Simulation summary

potassium sodium lanthanum chloride KNa2LaCl6 (space group R3), neutral La_Na center (site 2 of 2), 30 atoms/cell / GGA-PBEsol (remark: doubtful) / net spin moment of the cell 0.001 μB / largest spin moment on one atom 0.156 μB
yttrium niobium oxide YNbO4 (space group I41/amd) / HSE06 / theoretical band gap 5.77 eV [expt.: YNbO4 (monoclinic fergusonite, C2/c): band gap 4.56 eV (powder, 300 K, diffuse reflectance)]
Mo2SSe3 (space group Pmc21), atomically thin sheet, 2-layer stack / HISS (remark: doubtful) / electron affinity 4.42 eV
tungsten phosphide WP2 (space group Cmc21), Li_W center, 1 of 12 replaced / vdW-DF-cx (remark: doubtful: it includes the strain energy of another functional's geometry) / substitution energy 1.51 eV
Mo-Pt-Ni compound MoPt3Ni3 (space group P63/m), Co_Ni center, 1 of 12 replaced / GGA-PBEsol / density of states within about 0.4 eV of the Fermi level 1.034 states/eV per atom / spin polarisation near the Fermi level -3.86 % / net spin moment of the cell 0.802 μB / largest spin moment on one atom 0.916 μB
In8N3As5 (space group I-4m2), Si_As center (site 1 of 2), 1 of 10 replaced / r²SCAN / density of states within about 0.4 eV of the Fermi level 0.199 states/eV per atom
ZrSn2SSe5 (space group Cm), atomically thin sheet, 2-layer stack / LDA / theoretical smallest direct gap 0.524 eV
Cd-Pt-Au compound Cd3PtAu2 (space group P4/mmm) / MS0 / density of states within about 0.4 eV of the Fermi level 0.302 states/eV per atom
niobium germanide NbGe2 (space group P6422) / PET-MAD-S 1.6 (machine-learned potential) / lowest optical phonon at the zone centre (negative if imaginary) 121.7 cm⁻¹
Sc-Fe-Pt compound Sc2FePt (space group Fm-3m), Al_Fe center, 1 of 8 replaced / HSE06 / density of states within about 0.4 eV of the Fermi level 0.435 states/eV per atom / spin polarisation near the Fermi level -11.63 % / largest spin moment on one atom 1.807 μB
(110) Heusler ScNi2Ga surface, 8.4 Å thin film / r2SCAN+rVV10 / surface energy 1.71 J/m²
potassium manganese sulfide K2Mn3S4 (space group P2/c), neutral V_S center (site 2 of 2), 36 atoms/cell / r2SCAN+rVV10 (remark: not the ground state) / net spin moment of the cell 60 μB / largest spin moment on one atom 4.466 μB
Mg2Rh3In (space group Cmmm) / HISS / density of states within about 0.4 eV of the Fermi level 0.308 states/eV per atom
Mn3Si (space group Fm-3m) / HSE06 / density of states within about 0.4 eV of the Fermi level 0.329 states/eV per atom / spin polarisation near the Fermi level -85.87 % / largest spin moment on one atom 1.341 μB [expt.: ordered moment 1.72 μB (D0_3, for Mn, 4.2 K, C site)]
rubidium titanium fluoride Rb2TiF5 (space group Immm) / r²SCAN (remark: doubtful: the run may have ended in a false, metastable or unconverged electronic or spin state) / density of states within about 0.2 eV of the Fermi level 0.342 states/eV per atom / spin polarisation near the Fermi level 100 %
zirconium copper germanide ZrCuGe (space group I4/mmm) / HISS / elastic constant C33 274.9 GPa / elastic constant C44 81.82 GPa / Poisson's ratio (Hill average) 0.227
copper manganese zirconium sulfide Cu2MnZrS4 (space group Fmm2) / DD-r2SCANH / theoretical widest gap near the Fermi level 2.012 eV / theoretical gap between filled and empty levels 2.012 eV / largest spin moment on one atom 4.232 μB
manganese nitride Mn3N2 (space group P4/mmm), O_N center, 1 of 16 replaced / PBEsol+DMFT / largest lasting moment of a d shell in the paramagnet 4.417 μB / largest instantaneous moment of a d shell 4.487 μB
zinc ruthenium osmium fluoride Zn3RuOs2F18 (space group P3) / SOGGA / volume 13.0 Å³ per atom
CsVAs2S7 (space group C2) / PBEsol+DMFT / largest lasting moment of a d shell in the paramagnet 2.031 μB / largest instantaneous moment of a d shell 2.359 μB
Zr6CO2 (space group P-31m), (10-10) surface, 19.5 Å film / GGA-PBEsol / work function 3.12 eV
L21 FeCo2Ga, In_Fe center, 1 of 8 replaced / r2SCAN+rVV10 / density of states within about 0.4 eV of the Fermi level 0.528 states/eV per atom / spin polarisation near the Fermi level -25.61 % / net spin moment of the cell 37.03 μB / largest spin moment on one atom 2.981 μB
(11-20) InAl3As3Sb surface (space group R3m), 4.2 Å thin film / r²SCAN / surface energy 0.54 J/m²
zinc tungsten oxide ZnWO4 (space group P2/c), Sc_Zn center, dopant: Sc, 25% / mTASK / theoretical widest gap near the Fermi level 3.576 eV / theoretical gap between filled and empty levels 0.219 eV